{"formula": "TaCo", "sg": "No. 221", "xc": "DFT (r2SCAN)", "remark": "not the ground state", "density of states within about 0.2 eV of the Fermi level [states/eV per atom]": 0.297, "mean Fermi velocity [10⁵ m/s]": 4.812, "spin polarisation near the Fermi level [%]": 33.36, "largest spin moment on one atom [μB]": 1.669}
{"formula": "cubic SrTiO3", "sg": "Pm-3m", "case": "+1.6% uniaxial strain along [110]", "xc": "GW (G0W0@PBE)", "calculated smallest direct gap [eV]": 3.565, "experiment": "unstrained SrTiO3 (Pm-3m): smallest direct gap 3.85 eV (spectroscopic ellipsometry at room temperature)"}
{"formula": "Si5C3Ge2", "sg": "I-4m2", "case": "-1.6% biaxial strain in the (001) plane", "xc": "SevenNet-l3i5 (machine-learned potential)", "remark": "doubtful: it relaxed to a cell whose proportions differ from the given one's by over 8%", "volume [Å³/atom]": 14.1}
{"formula": "Sr2TiOsS6", "sg": "I4/m", "xc": "LAK", "remark": "doubtful: it includes the strain energy of another functional's geometry", "energy of formation [eV/atom]": -1.32}